* rhombohedral AlGaS3 (R-3): DFT-PBEsol lowest optical phonon at the zone centre (negative if imaginary) 87.27 cm⁻¹
* CsCl-type CdAu: PET-MAD-S 1.6 (machine-learned potential) volume 18.8 Å³ per atom [lab value: volume = 18.30 Å³/atom (diffraction)]